| Formula | Space group | Case | Functional | Remark | Result | expt. |
|---|---|---|---|---|---|---|
| BiSbS3 | C2, monoclinic | +3.6% biaxial strain in the (100) plane, other dimensions held | CHGNet 0.3.0 (machine-learned potential) | doubtful: it relaxed to a cell whose proportions differ from the given one's by over 8% | energy relative to the unstrained cell 5.967 meV/atom; mean in-plane stress, positive in tension 0.871 GPa | - |
| Cr3GeO8 | Pmmm, orthorhombic | - | MS2 | - | calculated band gap 0.0 eV | - |
| TaWSSe3 | P3m1 | - | PBE+D3(BJ) | - | formation energy -0.7 eV/atom | - |
| alpha-MgCl2 | R-3m | at 4 GPa | GW (G₀W₀@PBE) | - | calculated smallest direct gap 8.205 eV | MgCl2 (R-3m) at ambient pressure: band gap 7.5 eV (estimated from Cl K X-ray emission and absorption spectra) |
| Pt3NiGeSi3 | Pm, monoclinic | - | DFT-PBE | - | shortest distance from Pt to its first shell of neighbours 2.362 Å; longest distance from Pt to its first shell of neighbours 2.994 Å | - |
| GeBiSbSe4 | I-4m2, tetragonal | - | PET-MAD-S 1.6 (machine-learned potential) | - | formation energy -0.2 eV/atom | - |
| Ti3Pt3GeSi2 | P-62m, hexagonal | - | r2SCAN+rVV10 | doubtful: it includes the strain energy of another functional's geometry | formation energy -1.0 eV/atom | - |
| GaAlBN3 | P3m1, trigonal | - | DFT (LDA) | - | hole mass (harmonic mean over directions) 0.581 m_e | - |
| Ba2CuSe3 | P-6, hexagonal | at 4.5 GPa | DFT-PBEsol | doubtful: the average over energy may be far from the value at the Fermi level itself, and can even change the other way | density of states within about 0.2 eV of the Fermi level 0.921 states/eV per atom | - |
| ZnSnO3 | R32, rhombohedral | -1.2% biaxial strain in the (0001) plane | DFT-PBE | - | calculated smallest direct gap 1.134 eV | unstrained ZnSnO3 (R-3): optical gap 3.7 eV (at an unstated temperature, by optical absorption) |
| Ba2ScNbO6 | P4/mmm, tetragonal | - | DFT-PBE | - | formation energy -3.3 eV/atom | - |
| ordered Ge0.5Si0.5C | P3m1, trigonal | +2% biaxial strain in the (0001) plane | DFT-PBE | - | calculated smallest direct gap 2.997 eV | - |
| rock-salt GeSe | - | - | DFT (LDA) | doubtful: it includes the strain energy of another functional's geometry | formation energy -0.2 eV/atom | GeSe (Pnma): formation enthalpy -50.3 kJ/mol (298.15 K) |
| Mo2S3Te | - | sheet | RPBE | doubtful | ionization potential 4.8 eV | - |
| AlBAs2 | - | two-dimensional (2D) nanosheet | PBE0@PBE | - | calculated band gap 2.9 eV | - |
| spinel Y2CdS4 | Fd-3m | at 1.5 GPa | PBE0@PBE | - | calculated smallest direct gap 2.817 eV | - |